DFT results

Ca2Pd3Ag (space group R-3m) by DFT-PBEsol => mean density of states in a window of roughly ±0.4 eV centred on E_F 0.424 states/eV per atom
Cu2ZnSiSe4 (space group Pmn21), Fe substituting for Zn, 1 in 4 by r²SCAN+rVV10 => cell spin magnetic moment 4 μ_B, highest spin moment of any atom 3.320 μ_B
Pd-Au-Sn compound PdAu3Sn6 (space group P3m1, no. 156) by DFT-HSE06 => calculated energy gap 0.00 eV
Pt2GeSi2 (space group P21/m), (010) surface, 5.4 Å film by TM => calculated energy gap 0.00 eV
InAl3P2Sb2 (space group P3m1), neutral Al vacancy (next to 4 Sb), 32-atom cell, from the pure elements by TM (remark: doubtful) => E_f 1.66 eV
cesium sodium hydride (CsNa2H3) (space group Immm, no. 71), (100) face, film thickness 8.2 Å by DFT-HSE06 => E_surf 0.26 J m⁻²
Li3HTeO4 (space group P2_1/m, no. 11), neutral antisite Li on the Te sublattice, periodic cell with 36 atoms by DFT (LDA) => calculated widest band gap in the vicinity of the Fermi level 2.402 eV, calculated gap between the highest occupied and lowest unoccupied levels 0.782 eV
silver zinc fluoride (Ag2ZnF5) (space group Cmcm, no. 63), (110) face, film thickness 8.0 Å by DFT-PBEsol => mean density of states in a window of roughly ±0.2 eV centred on E_F 0.622 states/eV per atom
calcium silver fluoride (Ca3Ag2F8) (space group P2/m, no. 10), (100) face, film thickness 6.7 Å by DFT-HSE06 => IP 7.10 eV
Sc-Ir-Pt compound Sc6Ir5Pt (space group Cmmm, no. 65), neutral missing Ir atom (site 2 of 3), 36-site supercell, all Δμ = 0 relative to the elemental phases by PET-MAD-S 1.6 (machine-learned potential) => E_f 2.15 eV
Sc-Rh-Zn compound Sc2RhZn (space group Fm-3m, no. 225) by DFT-PBEsol => bulk modulus K 115 GPa
TiRu4Al3 (space group I4/mmm), neutral Al vacancy (site 1 of 2), 32-atom cell, from the pure elements by DFT-r2SCAN => E_f 5.32 eV
palladium indium sulfide (Pd2InS3) (space group P-3m1, no. 164), Sn replacing In, substitution level 1/6 by DFT-HSE06 (remark: doubtful: the cells may differ in a second way, such as a distortion that only some of them made, so their differences needn't come from the stated change) => energy of substitution 0.08 eV
zirconium titanium tin sulfide (Zr2TiSnS8) (space group P2/m, no. 10), As replacing S (site 2 of 4), substitution level 1/16 by HSE06+D3(BJ) (remark: doubtful: it includes the strain energy of another functional's geometry) => energy of substitution 3.24 eV
Zr-Nb-Au compound Zr2NbAu (space group P4/mmm, no. 123) by DFT-r2SCAN => a-axis length 3.446 Å, c-axis lattice parameter 6.727 Å
indium copper gallium oxide (InCuGa2O4) (space group P-6m2, no. 187), (11-20) face, film thickness 6.0 Å by SevenNet-0 (machine-learned potential) (remark: doubtful: the cells may differ in a second way, such as a distortion that only some of them made, so their differences needn't come from the stated change) => E_surf 0.59 J m⁻²
W-Ag compound WAg (space group Cmme, no. 67), (100) face, film thickness 6.3 Å by DFT-HSE06 (remark: doubtful: it includes the strain energy of another functional's geometry) => E_surf 1.86 J m⁻²
indium palladium antimonide (InPd4Sb3) (space group Imm2, no. 44) by DFT-HSE06 => volume per atom 20.2 Å³/atom
HfZr4Nb2N7 (space group Cm) by mBEEF => mean density of states in a window of roughly ±0.4 eV centred on E_F 0.340 states/eV per atom
Cs3Y3Zn3BiSe8 (space group P1, no. 1), short dopant–dopant distance by DFT-HSE06 (remark: doubtful: it includes the strain energy of another functional's geometry) => pair association energy (negative favors association) -1.803 eV
Lu4Sn3GeO14 (space group R-3m) by DFT-HSE06 => median of the optical transition energies 11.00 eV
Hg2SnSiAs4 (space group I-4) by DFT-r2SCAN => a-axis length 6.023 Å, c-axis lattice parameter 11.58 Å, ρ 6.703 g/cm³, mean nearest-neighbour (NN) spacing 2.477 Å, min. internuclear distance 2.375 Å
2H-barium nickelate (space group P6_3/mmc, no. 194) by MACE-MPA-0+D3(BJ) (machine-learned potential) => volume per atom 13.3 Å³/atom; vs experiment: volume 13.20 Å³/atom (diffraction)
antiferrodistortive STO by TASK => calculated widest band gap in the vicinity of the Fermi level 2.736 eV, calculated gap between the highest occupied and lowest unoccupied levels 2.736 eV; vs experiment: band gap 3.26 eV (perovskite, single crystal, 3 K, optical absorption)